According to r²SCAN, a neutral Mn monovacancy in MnHfAs2 (space group P-3m1) (32-atom cell, from the pure elements) has a ΔEf of 1.30 eV.
According to PBEsol, BaPd4B(001) surface (space group Pnma) (11.9 Å film) has a γ_surf of 1.10 J m⁻².
At the r²SCAN level, Mn4ZnGaC2 (space group P-6m2) shows a density of electronic states g(E) within roughly 0.4 eV on either side of the Fermi level of 0.372 states/eV per atom, a spin polarization near the Fermi level of -28.34 % and a maximum local spin moment of 2.554 μB.
According to SOGGA, La3GeS2(11-20) surface (space group P-3m1) (6.4 Å film) (remark: doubtful: it includes the strain energy of another functional's geometry) has a γ_surf of 1.18 J m⁻².
According to r²SCAN, alpha′-Ag3In (space group Pm-3m) has a mean atomic volume of 18.4 A^3/atom. In experiments on it, the volume is 17.79 Å³/atom (diffraction).
At the r²SCAN+D3(BJ) level, a neutral C monovacancy (site 4 of 4) in AgC4NH3I (space group P-1) (60-atom cell) shows a mean radial displacement of the defect's first coordination shell (positive outward) of -1.052 Å and a maximum host-atom displacement Δr_max of 1.147 Å.
At the MACE-MPA-0 (machine-learned potential) level, Sr2Ag2Zn (space group C2/m) shows a mean atomic volume of 27.9 A^3/atom.
According to SevenNet-l3i5 (machine-learned potential), neutral B in an interstitial position in Sr3Mg2In9 (space group C2/m) (28-atom cell, from the pure elements) has a ΔEf of 2.03 eV.